Calculated properties

When niobium dioxyfluoride in Amm2 is calculated with HSE06, the calculated minimum direct band gap is 4.51 eV. Experiment gives NbO2F (ReO3 type, Pm-3m) an optical gap of 3.1 eV (diffuse reflectance). We ran HSE06 on Ag2HgI4 in P-42m and found that its calculated minimum direct band gap is 2.03 eV. Measurements on Ag2HgI4 (I-4) find a band gap of 2.45 eV (nanostructure, diffuse reflectance). When Li₂HgSc₂Te₅ in R3m is calculated with HSE06, the calculated minimum direct band gap is 1.62 eV. When Ba₂AgTeO₆ in I4/m is calculated with r2SCAN, the calculated minimum direct band gap is 0.58 eV.